Computed values

| Formula | Symmetry | Theory | V/N [Å^3/atom] | measured |
|---|---|---|---|---|
| Na$_2$Se$_3$ | No. 36 | PET-OMat-S+D3(BJ) (machine-learned potential) | 23.4 | - |
| Zr2NbSiN2 | Cm | PET-MAD-S 1.6 (machine-learned potential) | 15.4 | - |
| MgZn$_3$O$_4$ | No. 215 | rigid-ion Morse (force field) | 11.8 | - |
| wurtzite BP | - | PET-OMat-S (machine-learned potential) | 11.8 | BP (F-43m): volume 11.68 Å³/atom (diffraction) |
| TaNbWSe$_4$S$_2$ | No. 8 | PBE+D3(BJ) | 19.9 | - |
| In$_3$AlP$_4$ | No. 25 | MACE-MPA-0 (machine-learned potential) | 25.0 | - |
| GaPO$_4$ | No. 82 | SevenNet-l3i5 (machine-learned potential) | 15.6 | GaPO4 (P3121): volume 12.74 Å³/atom (293 K, diffraction) |
| Sn$_4$S$_5$Se$_3$ | No. 156 | MACE-MPA-0+D3(BJ) (machine-learned potential) | 23.5 | - |